## gallium nitride (GaN) (P6_3/mmc)
LDA results
⟨ε∞⟩: 8.547
long-wavelength refractive index n∞ averaged over polarisation directions: 2.924
birefringence (ne − no): 0.124
expt.: GaN (P63mc): electronic permittivity = 5.3, refractive index = 2.6 (at 400 nm)

## B1 silver chloride
PBE+D3(BJ) results
⟨ε∞⟩: 5.138
long-wavelength refractive index n∞ averaged over polarisation directions: 2.267
birefringence (ne − no): 0.000
expt.: electronic permittivity = 4.04 (NaCl type), refractive index = 2.0965 (at 500 nm, 297.05 K)

## TiSiC2 (P3m1), biaxially strained by -2% in the (0001) plane
PBE results
remark: doubtful
⟨ε∞⟩: 14.62

## Ti2Pt2GeSi (P-4m2), +1.5% biaxial strain in the (001) plane
PBEsol results
remark: doubtful
⟨ε∞⟩: 18.84
long-wavelength refractive index n∞ averaged over polarisation directions: 4.341

## orthorhombic indium monosulfide (Pnnm), under 3 GPa pressure
PBEsol results
remark: doubtful
⟨ε∞⟩: 12.55
long-wavelength refractive index n∞ averaged over polarisation directions: 3.543

## zinc oxide (ZnO) (P6_3mc)
PBEsol results
remark: doubtful
⟨ε∞⟩: 5.973
long-wavelength refractive index n∞ averaged over polarisation directions: 2.444
expt.: ZnO (wurtzite, P63mc): electronic permittivity = 3.75, refractive index = 2.029 (300 K, one of two principal indices)

## Ba2OCl2 (Cmmm)
PBE results
⟨ε∞⟩: 3.380

## ordered Ga0.5Al0.5N (P3m1), biaxially strained by -1.5% in the (0001) plane
r2SCAN results
⟨ε∞⟩: 4.721
long-wavelength refractive index n∞ averaged over polarisation directions: 2.173
birefringence (ne − no): 0.050
expt.: Ga0.5Al0.5N (alloy, P63mc): electronic permittivity = 4.4 (film, in the basal plane, infrared ellipsometry)